DFT results

| compound | symmetry | observed | theory | volume [Å³ per atom] |
|---|---|---|---|---|
| hcp scandium | - | volume 24.97 Å³/atom (diffraction) | vdW-DF3-opt2 | 23.8 |
| orthorhombic strontium zirconium trioxide | Pnma | volume 13.79 Å³/atom (diffraction) | r2SCAN+rVV10 | 13.8 |
| D019 lanthanum trialuminide | - | - | HSE06 hybrid DFT | 22.3 |
| Fe2P-type dinickel phosphide | - | volume 11.17 Å³/atom (diffraction) | OFR2 | 10.9 |
| CdNa2Ge2S6 | Cc | volume 23.99 Å³/atom (296 K, diffraction) | r2SCAN+D3 | 23.6 |
| manganese distannide (MnSn2) | I4/mcm | volume 19.94 Å³/atom (157 K, diffraction) | DFT (PBEsol) | 18.8 |
| Ag2Sc | I4/mmm | - | HSEsol | 18.1 |
| Sm-211 (CuSm2BaO5) | - | volume 14.42 Å³/atom (diffraction) | r2SCAN+D3 | 14.3 |
| FeBaSi4O10 | P4/ncc | volume 14.19 Å³/atom (diffraction) | PBE+U | 14.9 |
| perovskite samarium orthochromite | - | SmCrO3 (Pm-3m): volume 11.50 Å³/atom (diffraction) | LAK | 11.7 |
| Zn2MoO7Te | P21 | volume 14.14 Å³/atom (293 K, diffraction) | HSE06 hybrid DFT | 14.6 |
| A15 V3Ge | Pm-3n | volume 13.69 Å³/atom (diffraction) | PBEsol, at 300 K with vibrations, on the crystal relaxed again in that | 13.1 |